How well do first-principles methods describe chalcomenite (CuSeO3·2H2O)?

Volume: calculated: r²SCAN 10.14 Å³/atom; r2SCAN+U 10.13 Å³/atom | experiment: 10.24 Å³/atom (diffraction); 10.28 Å³/atom (diffraction)
Density: calculated: r²SCAN 3.37 g/cm³; r2SCAN+U 3.37 g/cm³ | experiment: 3.3 g/cm³ (orthorhombic); 3.31 g/cm³ (chalcomenite)
Formation energy: calculated: r2SCAN+U -1.009 eV/atom; r²SCAN -0.938 eV/atom | experiment: -998.6 kJ/mol for CuSeO3(H2O)2, or -0.94089 eV/atom (formation enthalpy, single crystal, 298.15 K, reaction calorimetry)